Computed values

* Al2CaSi2As2 [R-3m, rhombohedral]: HSE06+D3 calculated bandgap energy 0.6 eV
* lanthanum diarsenide [P21/c, monoclinic]: HSE06 hybrid DFT calculated bandgap energy 0.4 eV
* Au4CuK [Cmmm, orthorhombic]: r2SCAN meta-GGA E_f -0.2 eV/atom
* PbAl3CdAs5(101) surface [P1, triclinic]: r2SCAN meta-GGA (remark: may be polar) E_surf 0.8 J/m^2
* AuPtBa2C8 [P-6m2, hexagonal]: r2SCAN meta-GGA ρ 6.40 g cm⁻³, formation energy ΔE_cp relative to the most competing phases -8 meV/atom, crystal binding energy relative to isolated atoms 6.48 eV/atom, density of states at the Fermi energy 0.23 per eV per atom
* BiMg2I [I-42d, tetragonal]: HSE06 hybrid DFT calculated bandgap energy 1.6 eV
* bismuth oxyselenide [I4/mmm, tetragonal]: r2SCAN meta-GGA r2SCAN electronic dielectric constant 10.95 [expt.: electronic permittivity = 13.3 (single crystal, in the basal plane, infrared reflectivity fit)]
* chromium monoboride [Cmcm, orthorhombic]: r2SCAN meta-GGA largest atom-resolved magnetic moment 0.59 μ_B, saturation magnetisation μ_0M_s 0.00 T, unsigned degree of spin polarisation at E_F 0.00 %, energy by which FM order is favored over the best competing order -8 meV per magnetic atom
* Sr3Rb2Cl8 [C2/m, monoclinic]: r2SCAN+rVV10 calculated bandgap energy 5.8 eV
* Mo8EuCa8Sr7Ba8O48 [P1, triclinic]: r2SCAN meta-GGA (remark: the magnetic order is undecided) magnetic moment 0.1 μB per atom
* Zn8Ge6IrNbO24 [P-1]: r2SCANh calculated bandgap energy 2.2 eV
* BeAg2SiO4 [Pc, monoclinic]: r2SCAN meta-GGA calculated bandgap energy 1.5 eV
* Ta2WMo2O14 [P1]: r2SCAN+rVV10 bulk elastic modulus 33 GPa
* Nb2MoCN2 [Amm2]: r2SCAN meta-GGA magnetic moment 0.0 μB per atom
* RhSn12Ge2TaO32 [Fmmm, orthorhombic]: the Wannier-Mott model (on r2SCAN's masses and permittivity) (remark: by the Wannier-Mott model) calculated E_b of the optical-gap exciton 0.18 eV
* scandium oxide(100) surface [C2/m, monoclinic], alt. termination: r2SCAN+rVV10 E_surf 1.5 J/m^2
* thallium(I) orthovanadate [I-42m, tetragonal]: r2SCAN meta-GGA volume 21 Å³ per atom
* Sn4MoBa12P11 [P1, triclinic]: r2SCANh (remark: the magnetic order is undecided) magnetic moment 0.1 μB per atom
* PdNiMo(010) surface [Pmmn, orthorhombic], spin-unpolarized: r2SCAN meta-GGA E_surf 2.4 J/m^2
* Sc4CsSe4S2 [P2/m, monoclinic]: r2SCAN meta-GGA E_f -2.0 eV/atom
* Hg2Ba2NaCsSe2S2F2(041) surface [C2/m, monoclinic]: r2SCAN+rVV10 (remark: perhaps lowered by a distortion) E_surf 0.4 J/m^2
* yttrium scandate [Ibca, orthorhombic]: r2SCAN meta-GGA elongation of the equilibrium crystal shape 1.01, equilibrium crystal shape (ECS) flatness 1, Wulff area fraction of the main facet family 100 %, average surface energy of the equilibrium crystal shape 1.04 J/m^2, 5 nm particle formation energy -3.706 eV/atom, sphericity (Wulff construction) 0.85
* Th2Ir2Pt4Ga [C2/m], no spin: r2SCAN meta-GGA E_f -1.0 eV/atom
* Sn3CaF12 [P-1, triclinic]: HSE06 hybrid DFT calculated minimum vertical gap between the valence and conduction bands 4.97 eV, calculated band gap in the presence of spin-orbit coupling 4.91 eV